Computed values

CaCsN3O6 in R3, no. 146 was studied in r2SCAN meta-GGA (remark: without LO-TO splitting), where its highest-frequency Γ mode without LO–TO splitting equals 1381 cm^-1. pyrite palladium diselenide (ε_biax = +2.25% in the (001) plane) was studied in DFT (PBEsol), where its volume equals 20 Å3/atom. Experiment gives unstrained PdSe2 (Pbca) a volume of 21.20 Å³/atom (diffraction).